First-principles data

With r2SCAN, we obtain for KCu3Cd(CN)6 (space group P312) a calculated E_g of 2.29 eV.
Calculations on Cr3(BO3)2 (space group C2/m) with r²SCAN+U yield a crystallographic density D_x of 3.37 g/cm3 and an E_compound − E_competing phases of 152 meV atom⁻¹.
With r2SCAN, we obtain for Cs2PdBiAs (space group Ama2) a net magnetic moment μ of 0.00 Bohr magnetons per atom.
With HSE06, we obtain for RbTlPb2S3 (space group P-1) a calculated smallest valence-to-conduction band separation at the same k-point of 2.06 eV.
Calculations on Sn3S13 (space group Cm) with r2SCAN yield a net magnetic moment μ of 0.00 Bohr magnetons per atom.
With PBE, we obtain for Ag2Sr8Se9 (space group R-3m) a formation energy of -1.76 eV per atom.
With HSE06, we obtain for Sr2ZnPN (space group P63/mmc) a calculated smallest valence-to-conduction band separation at the same k-point of 1.76 eV.
With PBE, we obtain for KZr2N3 (space group I4/mmm) an average volume per atom of 15.9 A^3/atom.
Calculations on Na2Ti2TeO8 (space group P43212) with r²SCAN+rVV10 yield an average volume per atom of 13.4 A^3/atom.
Calculations on Na2MgCl4 (space group I-42d) with r²SCAN+rVV10 yield a net magnetic moment μ of 0.00 Bohr magnetons per atom.
Calculations on BaTiSe3 (space group C2221) with r2SCAN yield an average volume per atom of 26.4 A^3/atom.
With PBE, we obtain for KIr2B2 (space group I4/mmm) a crystallographic density D_x of 7.91 g/cm3, an E_compound − E_competing phases of -84 meV atom⁻¹, a cohesive energy E_c of 5.86 eV per atom and a D(E_F) of 0.24 per eV per atom.
With r²SCAN+rVV10, we obtain for NdPb5Sb4 (space group R-3m) (remark: 4f moments left out) a net magnetic moment μ of 0.00 Bohr magnetons per atom.
Calculations on LiEuF3 (space group Pm-3m) with r²SCAN+U, with Eu²⁺ and U = 5 eV yield an energy position of the first unoccupied 4f state from r²SCAN+U of 14.7 eV and a position of the highest occupied 4f level (r2SCAN+U) of 3.7 eV.
Calculations on Mg3H(BH4)5 (space group Cc) with r2SCAN yield a formation energy of -0.24 eV per atom.
Calculations on Ac2O3 (space group P-3m1) with PBE yield an average volume per atom of 18.6 A^3/atom. Measurements on it find a volume of 18.16 Å³/atom (diffraction).
With r²SCAN+rVV10, we obtain for Li2Mn(OH)6 (space group P31c) an average volume per atom of 6.9 A^3/atom.
Calculations on NbRh2B2 (space group Cc) with r2SCAN yield an average volume per atom of 11.3 A^3/atom.
With r2SCAN, we obtain for Co5H (space group P-1) an average volume per atom of 9.2 A^3/atom.
With HSEsol, we obtain for Cs2AgGaBr6 (space group P4/mmm) a calculated smallest valence-to-conduction band separation at the same k-point of 1.58 eV, a crystallographic density D_x of 4.95 g/cm3 and an E_compound − E_competing phases of 70 meV atom⁻¹.
Calculations on Mn2NiRh (space group P4/mmm) with r2SCAN yield a net magnetic moment μ of 2.27 Bohr magnetons per atom.
With PBE, we obtain for alpha-CsSnBr3 an average volume per atom of 41.0 A^3/atom.
With r²SCAN+rVV10, we obtain for CuFeSeI (space group P3m1) a maximum local magnetic moment of 3.24 μ_B and a saturation magnetization of 0.00 T.
With vdW-DF3-opt2, we obtain for NbOBr2Cl (space group C2) a calculated monolayer E_g,dir − E_g of 0.02 eV, an isolated-layer ionization energy IE (work function if metallic) of 7.11 eV, a vacuum level offset ΔE_vac between the two sides of an isolated layer of 0.00 eV, a calculated E_g(monolayer) − E_g(bulk) of 0.01 eV and an isolated-layer net areal moment density m/A of 0 μB per nm².
Calculations on LuOCl (space group C2/m) with r2SCAN yield a formation energy of -3.33 eV per atom. As measured, LuOCl (R-3m) has a formation enthalpy of -976.9 kJ/mol, or -3.375 eV/atom (powder, average of published experimental values).
With r2SCAN, we obtain for TaWB8 (space group R3m) a net magnetic moment μ of 0.00 Bohr magnetons per atom.
Calculations on Rb2SnO2 (space group P212121) with r2SCAN yield a crystallographic density D_x of 4.33 g/cm3, an E_compound − E_competing phases of 78 meV atom⁻¹ and a cohesive energy E_c of 3.53 eV per atom.
Calculations on CoOs4Ir4 (space group I4/mmm) with PBE yield a net magnetic moment μ of 0.00 Bohr magnetons per atom.
With r²SCAN+U, we obtain for MoPO4 (space group Cmcm) a maximum local magnetic moment of 1.76 μ_B, a saturation magnetization of 0.00 T and an E(lowest non-FM order) − E(FM) of -26 meV per magnetic atom.
With r²SCAN+rVV10, we obtain for SmBi2O4Cl (space group P4/mmm) a formation energy of -2.27 eV per atom.
With PBEsol+DMFT at 600 K with a fixed double counting, we obtain for CaNi2Pb (space group P4mm) (double counting: fixed, kelvin: 600) a minimum of the magnetic-ion character at the VBM and at the CBM (DMFT, 0 if gapless or if the gap is set by a wide band) of 0.0 %.
Calculations on güggenite (Cu2MgO3) with r2SCAN yield a crystallographic density D_x of 5.54 g/cm3 and a cohesive energy E_c of 4.47 eV per atom.